DFT results

DFT-PBEsol predicts that a (1 1 0)-oriented tetragonal Ta2Co2AlSb surface [I-42d, No. 122] (6.1 Å film) has an electron work function of 4.38 eV.
v2-sregTM gives a slab cut parallel to the (001) plane of Hf2PtAu (about 13 Å thick (on the ordered crystal's own axes)) an electron work function of 3.27 eV.
r²SCAN+SOC predicts that a (0 1 0)-oriented orthorhombic IrSi surface (8.1 Å film) has an electron work function of 5.03 eV. In the lab, IrSi (Pnma) shows a work function of 5.08 eV (photoemission in UHV).
hybrid DFT (HSE06) gives the (100) surface of Cu5Ge [C2/m] (3.8 Å film) (remark: doubtful) an electron work function of 3.96 eV.
DFT-PBEsol gives a (110) film of ScRu2Bi (about 9 Å thick, with Fe for the outermost Ru) an electron work function of 3.63 eV.
DFT-PBEsol gives a slab cut parallel to the (110) plane of ZrTiCoPd (about 8 Å thick (on the ordered crystal's own axes), with Ni for the outermost Co) an electron work function of 3.89 eV.
vdW-DF-cx gives a (1 1 0)-oriented tetragonal HfZr2Ag surface [P4/mmm, No. 123] (11.1 Å film) an electron work function of 3.93 eV.
hybrid DFT (HSE06) gives a slab cut parallel to the (010) plane of VRh5 (about 11 Å thick, with Ir for the outermost Rh) an electron work function of 5.13 eV.
DFT (LDA) gives a (1 0 1)-oriented tetragonal Ti4CuBi2 surface [I4/mcm, No. 140] (10.9 Å film) an electron work function of 4.02 eV.
DFT (r2SCAN) gives a slab cut parallel to the (100) plane of Y3Sc7 (about 8 Å thick ({110} on the underlying cubic axes), with Hf for the outermost Sc) an electron work function of 3.13 eV.
r²SCAN+SOC gives the (100) surface of ZrIrCu [Cmcm] (4.2 Å film) an electron work function of 4.60 eV.
hybrid DFT (HSE06) gives a (010) film of Hf3Pt2PdZnIn2 (about 13 Å thick ({10-10} on the underlying hexagonal axes), with Cd for the outermost In) an electron work function of 4.19 eV.
HISS predicts that a (0 1 0)-oriented orthorhombic LiO3 surface [Imm2, No. 44] (12.4 Å film) has an electron work function of 7.09 eV.
hybrid DFT (HSE06) gives the (100) surface of Hf2Cu2Ga [P4/mbm] (13.0 Å film) an electron work function of 3.51 eV.
hybrid DFT (HSE06) gives a (1 1 0)-oriented cubic Mg2AuAg surface [Fm-3m, No. 225] (9.2 Å film) an electron work function of 4.08 eV.
DFT (r2SCAN) gives the (010) surface of Sn5HgSe6 [C2/m] (18.8 Å film) an electron work function of 4.45 eV.
r²SCAN+SOC predicts that a (1 0 0)-oriented monoclinic CoNiInSb surface [P21, No. 4] (4.9 Å film) has an electron work function of 4.48 eV.
DFT (r2SCAN) gives a (1 0 0)-oriented tetragonal Pt4Ni3Sn surface [I4/mmm, No. 139] (9.7 Å film) (remark: doubtful) an electron work function of 4.94 eV.
DFT (LDA) gives an atomically thin sheet of tetragonal Hf2SiAsTe2 [P-4m2, No. 115] (1 layer) an electron work function of 4.62 eV.
hybrid DFT (HSE06) predicts that the (001) surface of Fe2Ir [Cmcm] (10.1 Å film) (remark: not the ground state; doubtful) has an electron work function of 4.72 eV.
PBEsol+SOC predicts that a slab cut parallel to the (001) plane of MgTaGe (about 14 Å thick (on the ordered crystal's own axes), with Al for the outermost Mg) has an electron work function of 4.49 eV.
HSEsol predicts that a (11-20)-oriented rhombohedral Ca4Mg3 surface [R-3, No. 148] (14.9 Å film) has an electron work function of 2.87 eV.
optB88-vdW predicts that a (1 0 0)-oriented tetragonal BaIr2Sn2 surface [I4/mmm, No. 139] (4.4 Å film) has an electron work function of 3.52 eV.
r²SCAN+SOC predicts that a (10-11)-oriented trigonal In2Au2Sn surface [P-3m1, No. 164] (10.1 Å film) has an electron work function of 4.38 eV.
r²SCAN+SOC predicts that the (100) surface of LaRuPdSi2 [I-4m2] (10.3 Å film) has an electron work function of 4.01 eV.
DFT-PBEsol gives a (11-20)-oriented rhombohedral BaMgCu2 surface [R-3m, No. 166] (6.8 Å film) an electron work function of 3.02 eV.
AM05 gives the (101) surface of TaNb9 [P4/mmm] (12.8 Å film) an electron work function of 3.17 eV.
DFT-PBEsol predicts that a (1 1 0)-oriented cubic Cs2RuCl6 surface [Fm-3m, No. 225] (7.2 Å film) has an electron work function of 5.61 eV.
HISS predicts that a (11-20)-oriented rhombohedral TiNbMo4Ru2 surface [R-3m, No. 166] (11.0 Å film) has an electron work function of 4.59 eV.
DFT (r2SCAN) gives a (1 0 0)-oriented tetragonal CeNi2As2 surface [P4/nmm, No. 129] (8.3 Å film) an electron work function of 4.07 eV.
rSCAN gives a (0 0 1)-oriented C54 RuAl2 surface (4.4 Å film) (remark: doubtful) an electron work function of 4.63 eV.
TM predicts that a (1 0 0)-oriented tetragonal NbNiSi2 surface [P4/nmm, No. 129] (5.3 Å film) has an electron work function of 4.64 eV.